Computed values

| compound | space group | case | functional | result | experimental value |
|---|---|---|---|---|---|
| BeZnS2 | Pmc21 | - | DFT-HSE06 | computed Eg 4.36 eV | - |
| BeZn3Cd2S4Se2 | P1 | - | DFT-PBEsol | hole effective mass (harmonic mean over directions) 0.365 m_0; VRH shear modulus G 28.25 GPa; VRH-averaged elastic modulus E 74.76 GPa; frequency of the highest optical mode at Γ in the computed cell 515.5 cm⁻¹; mixing energy relative to Be2CdS2Se and Zn2CdS2Se in the Cmc21 structure 4.886 meV per atom; Poisson's ratio (Voigt–Reuss–Hill average) 0.323 | - |
| As2BaRuTi | I-4m2 | - | DFT-PBEsol | atomic volume 21.2 Å³/atom | - |
| CaLaSi4 | I-4m2 | - | DFT-PBEsol | product of resistivity and electron mean free path along the c direction 26.46 10⁻¹⁶ Ω m² | - |
| indium monosulfide | R3m | lattice fixed to that of InSe | HSE06+D3(BJ) | computed Eg 1.31 eV | unstrained InS (orthorhombic, Pnnm): band gap = 2.11 eV (single crystal, 10 K, optical absorption) |
| L21 HfPd2Sn | - | ε_biax = -1.6% in the (001) plane | DFT-r2SCAN | DOS near EF (about ±0.2 eV) 0.370 states/eV per atom; ⟨vF⟩ 5.453 10⁵ m/s; E_strained − E_unstrained -0.906 meV per atom; average of the two in-plane principal stresses (tension taken as positive) 0.419 GPa | - |
| As2BaIrRu | I-4m2 | - | DFT-PBEsol | heat of formation -0.70 eV atom⁻¹ | - |
| Al2N3Sc | I-4m2 | - | DFT-r2SCAN | lattice constant a 3.202 Å; cell parameter along the c axis 13.70 Å; D_calc 3.334 g/cm³; average nearest-neighbor distance 1.942 Å; shortest Al nearest-neighbour distance 1.914 Å; maximum first-shell Al–neighbour separation r_max 1.917 Å | - |
| HfO2 | P42/nmc | +1.2% biaxial strain in the (100) plane | HISS | computed minimum vertical band gap 7.181 eV; E_strained − E_unstrained 3.111 meV per atom; average of the two in-plane principal stresses (tension taken as positive) 3.676 GPa | unstrained HfO2 (monoclinic, P21/c): smallest direct gap = 5.61 eV (powder, 300 K, diffuse reflectance) |
| Pt2Si2Yb | I4/mmm | - | DFT-HSE06 | computed Eg 0.00 eV | - |
| GaNi2Pd | P4/mmm | - | r2SCAN+rVV10 | heat of formation -0.31 eV atom⁻¹ | - |
| 2H-TaSe2 | P63/mmc | - | r2SCAN+D3(BJ) | lattice constant a 3.447 Å; cell parameter along the c axis 12.97 Å; D_calc 8.428 g/cm³; average nearest-neighbor distance 2.591 Å; shortest Se nearest-neighbour distance 2.591 Å; maximum first-shell Se–neighbour separation r_max 2.591 Å | a = 3.437, c = 12.8 Å (powder XRD), density = 8.66 g/cm³ (2H) |